Simulation summary

With PBEsol, we obtain for CsIF6 (R-3) a second-order elastic constant C33 of 20.59 GPa, a second-order elastic constant C44 of 3.23 GPa, an aggregate shear-wave velocity V_S of 1.181 km s⁻¹ and a θ_D from elastic constants of 144.5 K.
With PBEsol, we obtain for Cs₂LaKI₆ (R3) (keeping the KLaTl₂I₆ lattice) a lowest zone-centre optic mode frequency (negative when imaginary) of 16.61 cm⁻¹, an average high-frequency dielectric constant of 3.489, a directionally averaged long-wavelength refractive index of 1.868 and a Δn (n_e − n_o) of -0.013.
Calculations on ZrTi5O2 (Imm2) with PBEsol (remark: doubtful: the cells may differ in a second way, such as a distortion that only some of them made, so their differences needn't come from the stated change) yield an electronic density of states near the Fermi level (within about 0.4 eV) of 0.603 states/eV per atom, a VRH shear modulus G of 88.45 GPa, an E_VRH of 223.8 GPa and a frequency of the highest optical mode at Γ in the computed cell of 617.4 cm⁻¹.
With DD-RSH-CAM, we obtain for 3R-MoSSe (R3m) a calculated E_g of 1.32 eV. When MoSSe (Janus 1H monolayer, P3m1) is measured, the optical gap is 1.75 eV (monolayer, 77 K, photoluminescence).
With optB88-vdW, we obtain for RhAgS₂ (R3̄m) a m_e* of 0.27 mₑ.
With r2SCAN, we obtain for Si₂GeGa (Cm) an average of the 8 shortest interatomic distances from the Ga site of 2.872 Å.
Calculations on Y₃As₂ (R3̄m) with HSE06 yield a calculated E_g of 0.00 eV.
Calculations on ZnCd₂SeTe₂ (I4̄m2) (sheared by +3.6% between the [001] and [100] axes) with Stillinger-Weber (force field) (remark: without LO-TO splitting) yield a maximum zone-center phonon frequency (no LO-TO splitting) of 266 cm⁻¹.
Calculations on PtMoTi₂ (Fm3̄m) (keeping the Hf₂MoPt lattice) with HSE06 yield a lowest zone-centre optic mode frequency (negative when imaginary) of 109.7 cm⁻¹.
With PBEsol, we obtain for TiTaC₂ (Pmmn) a volume per atom of 10.5 Å³/atom.
Calculations on SnSi₃ (Cmcm) with r2SCAN yield a K_0 of 78 GPa.
With PET-OMat-S (machine-learned potential), we obtain for YTeH (P6₃/mmc) a K_0 of 54 GPa.
With optB88-vdW, we obtain for PtHfSe₃Te (P3m1) ((0001) biaxial strain, ε = -0.75%) a volume per atom of 25.6 Å³/atom.
Calculations on VWCuPt (Pmmm) with BEEF-vdW yield a lowest zone-centre optic mode frequency (negative when imaginary) of 111.4 cm⁻¹.
With HSE06, we obtain for SrYAgSeTe2 (Cmcm) a mass per unit volume of 5.914 g/cm3, a mean NN distance of 2.836 Å, a lattice parameter a of 4.393 Å, a lattice constant b of 14.55 Å, a c-axis length of 10.87 Å and a mean bond length at the Ag site for 4-fold coordination of 2.721 Å.
Calculations on Hf3ZrPd8 (Immm) with PET-MAD-S 1.6 (machine-learned potential) yield a formation energy of -0.81 eV per atom.